Computed values

Formula  Space group  Case  Functional  Remark  Calculated widest gap in the density of states around EF [eV]  Calculated energy gap between occupied and unoccupied states [eV]  observed
GaTe  -  atomically thin sheet  PBE  -  1.441  1.441  -
Sn3N4  P31c  -  HSE06@PBE  -  1.415  1.415  Sn3N4 (γ, spinel, Fd-3m): band gap 1.6 eV (direct, approximate)
HfSSe  Cm  nitrogen-for-sulfur substitution (site 1 of 3), 16.7% N doping  PBE+D3(BJ)  -  0.733  0.000  -
Hf2N2S  P-3m1  vanadium-for-hafnium substitution, 1-in-12 replacement  HSE06  doubtful: the run may have ended in a false, metastable or unconverged electronic or spin state  0.506  0.506  -
SnSi7C8  Pm  neutral silicon self-interstitial, 32-site supercell  PBE  -  0.524  0.000  -
Al2B3N5  Cm  -  rev-vdW-DF2  -  2.522  2.522  -
Sc2InN3  Amm2  zinc-for-indium substitution (site 1 of 2), 1-in-4 replacement  HSE06  -  2.025  0.000  -
GaInSSe  P3m1  neutral missing gallium atom (next to 1 Ga and 3 S), 32-site supercell  PBE+D3(BJ)  -  0.442  0.000  -
SnGeSi14  P-4m2  neutral tin antisite on the silicon site (site 1 of 4), 32-site supercell  r2SCAN  -  0.417  0.417  -
TiSiC2  P3m1  -  PBEsol  -  0.924  0.924  -
RbKH2  P4/mmm  -  PBE  -  2.839  2.839  -
delafossite RhCuO2  -  zinc-for-copper substitution, 1-in-7 replacement  PBE  -  0.637  0.000  undoped RhCuO2 (3-layer polytype, R-3m): band gap 1.9 eV (powder, absorption edge in diffuse reflectance)
SnSiO4  Cmmm  indium-for-silicon substitution, 1-in-4 replacement  mBJ  -  2.721  0.000  -
MoWTeSe3  Cm  -  PBE0@PBE  -  1.896  1.896  -
Zn2SSe  P3m1  neutral missing sulfur atom, 36-site supercell  PBEsol+D3(BJ)  -  1.702  1.702  -
MoWS2Se2  Pm  neutral sulfur antisite on the selenium site (site 4 of 4), 24-site supercell  HSE06@PBE  -  1.312  1.312  MoWS2Se2 (alloy, P63/mmc): optical gap 1.74 eV (nanostructure, UV-Vis absorbance)